Simulation summary

Compound; Space group; System; Method; Remark; Theoretical band gap [eV]; measured
strontium tungstate; I4₁/a; on the lattice of BaWO4; HSE06; -; 6.10; -
SrAg₂PbCl₆; R3̄; -0.75% uniaxial strain along [1-100]; HSE06; doubtful: the k-points may have missed a band edge, or a crossing of bands; 4.64; -
Au₂WS₄; I4̄2m; -; DD-r2SCANH; -; 1.49; -
SrYGa; P4/nmm; -; LDA; -; 0.00; -
Zr2AgSi; P4/mmm; on the lattice of Zr2AgAl; HISS; -; 0.00; -
LiIBr₂; P6₃/mmc; -; HSE06; -; 1.89; -
Mg₂CdSe₂Te; Cmc2₁; -1% uniaxial strain along [100]; DD-RSH-CAM+SOC; -; 3.15; -
RbBeCl₃; Cmc2₁; +0.8% uniaxial strain along [001]; LDA; -; 4.81; -
Ta₄N₃; I4/mmm; -; HSE06; -; 0.00; -
AlGaAsSb; R3m; -; r2SCAN+rVV10; -; 0.00; -
B2 AlCo; Pm-3m; -; PBEsol+DMFT; -; 0.00; band gap 0 eV (metallic, no gap)
CdHgZn3S5; Imm2; on the lattice of CdHgZn3Se5; HSE06; -; 1.71; -
3R-indium monoselenide; -; +3.38% shear strain between [1-100] and [11-20]; GW (G0W0 from r2SCAN); -; 1.42; unstrained InSe (layered bulk crystal, polytype not specified, R3m): band gap 1.35 eV (optical transmission)
LaH₂Br; R3̄m; -; M06; -; 4.17; -
Y₂Rh₃Cu; R3̄m; -; HSE06; -; 0.00; -
Ti2Zn2NiCuAl2; P-4m2; -; HSE06; -; 0.00; -